Calculated properties

According to PBEsol, a neutral Cu-on-Co antisite defect in Ru2CoCu (space group No. 187) (36-atom supercell) (remark: doubtful) has a net spin magnetisation per cell of 7.062 μ_B. At the LDA level, ordered Ba1.5Ca0.5Mg (space group No. 123) (remark: doubtful: it includes the strain energy of another functional's geometry) shows a formation energy from the elements of 0.00 eV atom⁻¹. At the HSE06+D3(BJ) level, a neutral S vacancy (4-fold site) in CaSn2S5 (space group Pmmn) (32-atom cell) shows a calculated largest E_g near the Fermi energy of 1.927 eV and a calculated HOMO-LUMO gap of 1.927 eV. At the HSE06 level, the (110) RhCo4 surface (space group No. 139) (slab thickness = 5.4 Å) (remark: doubtful: the cells may be in different spin or electronic states, so their differences needn't come from the stated change) shows a near-Fermi-level density of states (DOS, window half-width ≈ 0.2 eV) of 0.340 states/eV per atom, a spin polarization near E_F of -39.56 % and a largest local magnetic moment (spin contribution) of 2.173 μ_B. At the r2SCAN level, Cd substituting for Ga in Pt5GaP (space group P4/mmm) (1 in 4) shows a lattice parameter along the a axis of 3.915 angstrom, a lattice constant c of 6.955 angstrom, an average nearest-neighbor distance at the 12-coordinate dopant site of 2.843 angstrom and a lattice volume change on a per-atom basis of 1.040 %. At the HSE06 level, Lu substituting for Sn in alpha-PbO2-type SnO2 (space group Pbcn) (1 in 8) shows a calculated largest E_g near the Fermi energy of 2.749 eV, a calculated HOMO-LUMO gap of 0.000 eV, a net spin magnetisation per cell of 1 μ_B and a largest local magnetic moment (spin contribution) of 0.249 μ_B. Measurements on SnO2 (Pbcn) find a band gap of 3.74 eV (film, optical transmission). According to LDA, the (001) Sr2Pb surface (space group No. 62) (slab thickness = 5.0 Å) (remark: doubtful: the gap is so narrow that the bands may be crossed or inverted) has a calculated direct gap E_g,dir of 0.155 eV. According to r2SCAN, a Zr substitutional on Ru in Ru2B3 (space group No. 194) (site fraction 1/16) has a near-Fermi-level density of states (DOS, window half-width ≈ 0.4 eV) of 0.219 states/eV per atom. At the r2SCAN level, LaAu2ZnGa2 (space group No. 164) shows a formation energy from the elements of -0.57 eV atom⁻¹. At the r2SCAN+SOC level, a neutral Ir-on-Ga antisite defect (site 1 of 2) in ordered IrGa0.75Al0.25 (space group No. 123) (32 atoms per supercell, pure elements as reference) (remark: doubtful: it includes the strain energy of another functional's geometry) shows a formation energy of 1.99 eV. At the r2SCAN level, a vanadium substitutional on Mo in Ti2MoPd (space group No. 123) (site fraction 1/8) shows a lattice parameter along the a axis of 3.158 angstrom, a lattice constant c of 6.244 angstrom, an average nearest-neighbor distance at the 8-coordinate dopant site of 2.688 angstrom and a lattice volume change on a per-atom basis of -0.351 %. According to PBEsol, Ga substituting for Zn in BaNi3Zn2 (space group P6/mmm) (8.33% Ga) has a near-Fermi-level density of states (DOS, window half-width ≈ 0.4 eV) of 0.495 states/eV per atom. According to PBEsol, a Sn substitutional on In in Ca8PtIn2 (space group No. 2) (site fraction 1/6) has a near-Fermi-level density of states (DOS, window half-width ≈ 0.4 eV) of 0.706 states/eV per atom. According to r2SCAN+SOC, a Hg substitutional on Zn (site 2 of 3) in Cd3Zn3S2Se4 (space group No. 8) (site fraction 1/9) (remark: doubtful: it includes the strain energy of another functional's geometry) has an energy of substitution of 1.22 eV. At the PBEsol+DMFT level, Ni3Sb (space group Pm-3m) shows a largest local d moment surviving at long times in the paramagnet of 0.090 μ_B, a largest unscreened (instantaneous) d-shell local moment of 0.981 μ_B and a quasiparticle mass enhancement of 1.481. According to r2SCAN, a Se substitutional on Ga in hexagonal gallium(III) phosphide (12.5% Se doping) has a lattice parameter along the a axis of 3.882 angstrom, a lattice constant c of 6.419 angstrom, an average nearest-neighbor distance at the 4-coordinate dopant site of 2.571 angstrom and a lattice volume change on a per-atom basis of 3.541 %.